Simulation summary

Co3Se4 (P-3m1, trigonal) by r2SCAN+rVV10 → atomic volume 16 Å^3/atom [measured: Co3Se4 (C2/m): volume = 16.29 Å³/atom (diffraction)]